Computed values

Y3InS6 (Pnnm, #58)
functional: HSE
theoretical band-gap energy: 1.86 eV

Rb3Pr2NdO6 (C2/m)
functional: HSE
remark: 4f levels left out
theoretical band-gap energy: 4.81 eV

K2Al2Sb2O7 (P-3m1, #164)
functional: HSE
theoretical band-gap energy: 4.52 eV

RbTaTe3 (P6_3/mmc, #194)
functional: r2SCAN+rVV10
theoretical band-gap energy: 0.00 eV

AgScTe2 (P-42_1m, #113)
functional: r2SCAN+rVV10
theoretical band-gap energy: 0.55 eV

SrIr2 (P6_3/mmc, #194)
functional: HSE
theoretical band-gap energy: 0.00 eV
experimental value: SrIr2 (Fd-3m): band gap = 0 eV (a metal, no gap)

YMg2Zn (Cmcm, #63)
functional: r²SCAN
theoretical band-gap energy: 0.00 eV

TiIr (P4/mmm, #123)
functional: r²SCAN
theoretical band-gap energy: 0.00 eV
experimental value: TiIr (phase not stated): band gap = 0 eV (a metal, no gap)

MgTiPtGa (F-43m)
functional: r²SCAN
theoretical band-gap energy: 0.00 eV

GdGa3(BO3)4 (R32, #155)
functional: HSE
theoretical band-gap energy: 6.69 eV

Nb4FeSi3 (I4/mcm)
functional: r²SCAN
theoretical band-gap energy: 0.00 eV

Sc4NiRh2Ga (R-3m, #166)
functional: r²SCAN
theoretical band-gap energy: 0.00 eV

Ca3TeSe2 (Immm, #71)
functional: HSE
theoretical band-gap energy: 2.50 eV

KTaV2O8 (Pnma)
functional: HSE
theoretical band-gap energy: 4.26 eV

Tl8HfMo6O24 (C2/m, #12)
functional: HSE
theoretical band-gap energy: 4.41 eV

Rb3Ac3PuO8 (R-3m)
functional: HSE
theoretical band-gap energy: 3.00 eV

TaSbF10 (P-1, #2)
functional: HSE
theoretical band-gap energy: 7.43 eV

La2Pd5Zn (I4mm)
functional: r²SCAN
theoretical band-gap energy: 0.00 eV

Tl2(HF2)F (Immm, #71)
functional: HSE
theoretical band-gap energy: 3.97 eV

Ca2Rh4SnGe3 (P-4m2, #115)
functional: HSE
theoretical band-gap energy: 0.00 eV

Ag5InF8 (I-4, #82)
functional: HSE
theoretical band-gap energy: 1.88 eV

YCo2SiP (I4mm)
functional: HSE
theoretical band-gap energy: 0.00 eV

RbPtIrO6 (P312, #149)
functional: HSE
theoretical band-gap energy: 0.91 eV

RuIn3 (P42/mnm)
functional: GW (G₀W₀@r2SCAN)
theoretical band-gap energy: 0.49 eV